Computed values

## TaLi<sub>3</sub>O<sub>4</sub> (C2/m)
DFT (r2SCAN) results
volume per atom: 9.3 Å³/atom
experiment: TaLi3O4 (C2/c): volume 9.39 Å³/atom (diffraction)

## spinel Ga<sub>2</sub>ZnO<sub>4</sub> (Fd-3m)
WC results
formation energy: -1.83 eV/atom

## ZnSrSi<sub>2</sub>N<sub>4</sub> (I-4)
DFT-PBEsol results
hole conductivity effective mass (directional harmonic mean): 1.705 mₑ
Voigt–Reuss–Hill shear modulus: 65.81 GPa
Hill-averaged Young's modulus: 172.1 GPa
stiffness matrix element C11: 290.6 GPa
stiffness matrix element C12: 94.18 GPa

## Ga<sub>3</sub>N<sub>2</sub>As (Imm2)
DFT-PBEsol results
volume per atom: 14.4 Å³/atom

## LiNbO3-type ZnSnO3 (R3c), +3% biaxial strain in the (11-20) plane
DFT (r2SCAN) results
wavenumber of the lowest-lying optical phonon at the Brillouin zone centre (negative if imaginary): 94.21 1/cm
one-third of the trace of the high-frequency dielectric tensor: 4.462
static refractive index n(0) averaged over directions: 2.112

## IrNbTa<sub>2</sub> (P4<sub>2</sub>/mmc)
DFT-PBEsol results
wavenumber of the lowest-lying optical phonon at the Brillouin zone centre (negative if imaginary): 94.20 1/cm
ρ<sub>ab</sub> (phonon-limited, 300 K): 28.95 μΩ-cm
ρ<sub>c</sub> (phonon-limited, 300 K): 27.27 μΩ-cm
dimensionless electron–phonon coupling λ<sub>el</sub>-ph: 0.380
electronic mean free path ℓ at room temperature: 5.896 nm

## BaLaNb2O6 (P4/mmm)
vdW-DF-cx results
electronic density of states near the Fermi level (within about 0.2 eV): 0.361 states/eV per atom

## Sr3Sn2O7 (Cmmm)
DFT (r2SCAN) results
formation energy: -2.43 eV/atom